KLaZr2O6 in P4/mmm was studied in r2SCAN, where its computed Eg equals 3.59 eV.
TiSn2S3Se3 in P3m1 was studied in HSE06, where its computed Eg equals 0.91 eV.
tetragonal O4TiV in I-4m2 (under 16 GPa) was studied in LDA, where its computed Eg equals 0.00 eV.
Within r²SCANh, hexagonal MgSSeSn in P-6m2 is found to have a computed Eg of 1.23 eV.
Within HSE03, tetragonal O7Pb3Ti2 in I4/mmm is found to have a computed Eg of 2.44 eV.
wurtzite OZn was studied in WC, where its computed Eg equals 0.70 eV. Experiment gives it a band gap of 3.2 eV (300 K).
Within r2SCAN, rhombohedral Cl2CuLi in R-3m is found to have a computed Eg of 2.46 eV.
Within GW (G0W0@PBEsol), monoclinic SSeSn in C2/m (+2% uniaxial deformation along [010]) is found to have a computed Eg of 1.03 eV. Experiment gives SSeSn (alloy, P-3m1) a band gap of 1.59 eV (nanostructure, diffuse reflectance).
Within r2SCAN, HfVO4 in Cmmm is found to have a computed Eg of 0.19 eV.
Within HSE03, tetragonal ordered BaZr0.5Ti0.5O3 in P4mm (+1% uniaxial deformation along [100]) is found to have a computed Eg of 3.77 eV. In the lab, unstrained BaZr0.5Ti0.5O3 (alloy, Pm-3m) shows a band gap of 3.3 eV (diffuse reflectance).
zinc-blende GaSb in F-43m was studied in SCAN (remark: doubtful: so small a gap may close between the k-points), where its computed Eg equals 0.09 eV. When GaSb (F-43m) is measured, the band gap is 0.72 eV (sphalerite).
rhombohedral Bi2SSeTe in R3m was studied in HSE06+D3(BJ), where its computed Eg equals 0.54 eV.
Within r2SCAN, Ag4CTe6O in P-62m is found to have a computed Eg of 0.00 eV.
trigonal Al2CNTi4 in P-3m1 (-1.5% equibiaxial strain in (0001)) was studied in PBEsol, where its computed Eg equals 0.00 eV.
Within HSEsol, an atomically thin sheet of Bi2GeTe4 is found to have a computed Eg of 1.31 eV.
monoclinic ordered LiTa0.5Nb0.5O3 in C2 (-0.5% uniaxial deformation along [010]) was studied in HSE06@PBE, where its computed Eg equals 5.79 eV.